r2SCAN meta-GGA gives LuPdAu intermetallic (I4mm, no. 107) a net magnetic moment of 0.00 μB per atom. r2SCAN+rVV10 gives Na2CaTiS4 (C2) a net magnetic moment of 0.00 μB per atom. HSE06 hybrid DFT predicts that RbBeSb (C2/m) has a net magnetic moment of 0.00 μB per atom. r2SCAN+rVV10 gives the actinium rhenium nitride AcReN₃ (Pm3̄m, no. 221) a net magnetic moment of 0.00 μB per atom. r2SCAN meta-GGA predicts that the samarium nitride SmN (Fm3̄m, no. 225) (remark: 4f moments left out) has a net magnetic moment of 0.00 μB per atom. When it is measured, the net moment is 0.0175 μB/atom (roughly, with spin and orbital parts nearly cancelling). rev-vdW-DF2 gives the thallium tin fluoride TlSnF₃ (Cc, no. 9) a net magnetic moment of 0.00 μB per atom. r2SCAN meta-GGA gives the manganese bismuth antimonide Mn₂BiSb (Pmmn, no. 59) a net magnetic moment of 1.92 μB per atom. DFT (PBEsol) predicts that Zr₂Co intermetallic (I4/mcm, no. 140) has a net magnetic moment of 0.00 μB per atom. r2SCAN+rVV10 gives GaPBr4Cl4 (P-4m2) a net magnetic moment of 0.00 μB per atom. r2SCAN meta-GGA gives BaPdAl intermetallic (P2₁3, no. 198) a net magnetic moment of 0.00 μB per atom. r2SCAN meta-GGA predicts that the sodium cadmium zinc fluoride Na₂CdZnF₆ (R3, no. 146) has a net magnetic moment of 0.00 μB per atom. r2SCAN+rVV10 gives the cesium yttrium bromide CsYBr₃ (P6₃/mmc, no. 194) a net magnetic moment of 0.00 μB per atom.